crystal	space group	case	measured	theory	remark	result
ZrCu2Ga2	I4/mmm	-	-	HSE06 hybrid DFT	-	DOS near EF (about ±0.2 eV) 0.328 states/eV per atom
trigonal Hf2Ti2CN3	P-3m1, #164	-	-	r2SCAN meta-GGA	-	DOS near EF (about ±0.2 eV) 0.291 states/eV per atom
hexagonal V4AuCuC2	P-6m2, #187	-	-	r2SCAN meta-GGA	-	DOS near EF (about ±0.2 eV) 0.679 states/eV per atom
L10 VPt	-	-	-	GGA-PBEsol	-	DOS near EF (about ±0.2 eV) 0.685 states/eV per atom; ⟨vF⟩ 4.619 10⁵ m/s
tetragonal VGa3	I4/mmm, #139	-	-	HSE06 hybrid DFT	-	DOS near EF (about ±0.2 eV) 0.114 states/eV per atom; shear modulus (VRH average) 92.68 GPa; Hill Young's modulus EH 225.2 GPa; stiffness matrix element C11 251.3 GPa; stiffness matrix element C12 100.2 GPa; stiffness matrix element C13 54.94 GPa
trigonal SrMn2P2	P-3m1, #164	with the lattice vectors of CaMn2P2	-	MVS	-	DOS near EF (about ±0.2 eV) 0.570 states/eV per atom; spin polarization near the Fermi level -15.80 %; largest on-site spin moment 2.559 μ_B
cubic NbNi3	Pm-3n, #223	-	-	GGA-PBEsol	-	DOS near EF (about ±0.2 eV) 0.932 states/eV per atom
tetragonal Ti3Cu4	I4/mmm, #139	+2% isotropic strain within the (001) plane	unstrained Ti3Cu4 (I4/mmm): ordered moment = 0.17 μB (single crystal, for Ti, 5 K, single-crystal neutron diffraction)	DFT-LDA	-	DOS near EF (about ±0.2 eV) 0.629 states/eV per atom; spin polarization near the Fermi level 0.29 %; largest on-site spin moment 0.086 μ_B
rhombohedral In4AlN2Sb3	R3m, #160	-	-	r2SCAN meta-GGA	doubtful	DOS near EF (about ±0.2 eV) 0.172 states/eV per atom
W3Mo5	P-4m2	-	-	HSE06 hybrid DFT	doubtful: the average over energy may be far from the value at the Fermi level itself, and can even change the other way	DOS near EF (about ±0.2 eV) 0.348 states/eV per atom
hexagonal Y2In	P63/mmc, #194	+2.4% [1-100] uniaxial strain	-	mBEEF	-	DOS near EF (about ±0.2 eV) 1.271 states/eV per atom
orthorhombic CaPdAu	Imma, #74	-	-	optB88-vdW	-	DOS near EF (about ±0.2 eV) 0.328 states/eV per atom
tetragonal TiPtAg	P4/nmm, #129	-	-	GGA-PBEsol	-	DOS near EF (about ±0.2 eV) 0.437 states/eV per atom; shear modulus (VRH average) 52.02 GPa; Hill Young's modulus EH 141.3 GPa; stiffness matrix element C11 202.3 GPa; stiffness matrix element C12 183.2 GPa; stiffness matrix element C13 115.5 GPa
hexagonal IrPdGe	P-62m, #189	-	-	DFT-LDA	-	DOS near EF (about ±0.2 eV) 0.653 states/eV per atom
rhombohedral SrCuZnGa	R3m, #160	-	-	DFT-LDA	-	DOS near EF (about ±0.2 eV) 0.585 states/eV per atom; ⟨vF⟩ 4.885 10⁵ m/s
trigonal Pd2In3	P-3m1, #164	+2.4% [0001] uniaxial strain	-	optB88-vdW	-	DOS near EF (about ±0.2 eV) 0.325 states/eV per atom; applied uniaxial stress (σ > 0 for tension) 2.334 GPa
Nb2Pt	I4/mcm	+0.8% biaxial strain in the (001) plane	-	MS-PBEl	-	DOS near EF (about ±0.2 eV) 0.840 states/eV per atom; strain energy 2.905 meV per atom; average in-plane stress (tensile positive) 3.600 GPa
orthorhombic Zr2AgIn	Cmmm, #65	with the lattice vectors of Zr2ZnIn	-	revTPSS	-	DOS near EF (about ±0.2 eV) 0.967 states/eV per atom; ⟨vF⟩ 3.921 10⁵ m/s
In2BAlAs4	R3m	-	-	DFT-LDA	-	DOS near EF (about ±0.2 eV) 0.043 states/eV per atom
tetragonal Hf4GaSi	I422, #97	-	-	vdW-DF-cx	-	DOS near EF (about ±0.2 eV) 0.712 states/eV per atom
Al2Ni3As	R-3m	on the lattice of Mg2Ni3As	-	mBEEF	doubtful: the average over energy may be far from the value at the Fermi level itself, and can even change the other way	DOS near EF (about ±0.2 eV) 0.531 states/eV per atom
rhombohedral Hf2AuC	R3m, #160	with the lattice vectors of Nb2AuC	-	HSE06 hybrid DFT	-	DOS near EF (about ±0.2 eV) 0.735 states/eV per atom; ⟨vF⟩ 3.456 10⁵ m/s
Pd4CuIn3	P4/mmm	-	-	WC	-	DOS near EF (about ±0.2 eV) 0.362 states/eV per atom
monoclinic Zn8AgAu	P2/m, #10	with the lattice vectors of Ni8AgAu	-	GGA-PBEsol	-	DOS near EF (about ±0.2 eV) 0.253 states/eV per atom